MgC2 (P42/mnm): theory against experiment

Lattice constant a
- lab: 3.92 Å (tetragonal)
- lab: 3.934 Å (powder, diffraction)
- calculated, r²SCAN+rVV10: 3.926 Å
- calculated, HSE: 3.926 Å
- calculated, r²SCAN: 3.936 Å

Lattice constant c
- lab: 5.02 Å (tetragonal)
- lab: 5.021 Å (powder, diffraction)
- calculated, r²SCAN+rVV10: 4.899 Å
- calculated, r²SCAN: 4.934 Å
- calculated, HSE: 4.943 Å

Formation energy
- lab: 21 kcal/mol, or 0.304 eV/atom (formation enthalpy, 298 K)
- lab: 87.864 kJ/mol, or 0.30355 eV/atom (formation enthalpy, 298 K)
- lab: 87.86 kJ/mol, or 0.3035 eV/atom (formation enthalpy, tetragonal, 298.15 K)
- lab: 20 kcal/mol, or 0.289 eV/atom (formation enthalpy, 298 K)
- calculated, the RPA on formation and cohesion (on r²SCAN's orbitals): 0.18 eV/atom
- calculated, rev-vdW-DF2: 0.311 eV/atom
- calculated, HSE: 0.408 eV/atom
- calculated, r²SCAN+rVV10: 0.313 eV/atom
- calculated, RPA@r²SCAN: 0.195 eV/atom
- calculated, r²SCAN: 0.31 eV/atom
- calculated, GGA-PBE: 0.424 eV/atom
- calculated, LDA: 0.52 eV/atom

Density
- lab: 2.1 g/cm³ (tetragonal)
- calculated, r²SCAN+rVV10: 2.12 g/cm³
- calculated, HSE: 2.102 g/cm³
- calculated, GGA-PBE: 2.07 g/cm³
- calculated, r²SCAN: 2.1 g/cm³
- calculated, rev-vdW-DF2: 2.1 g/cm³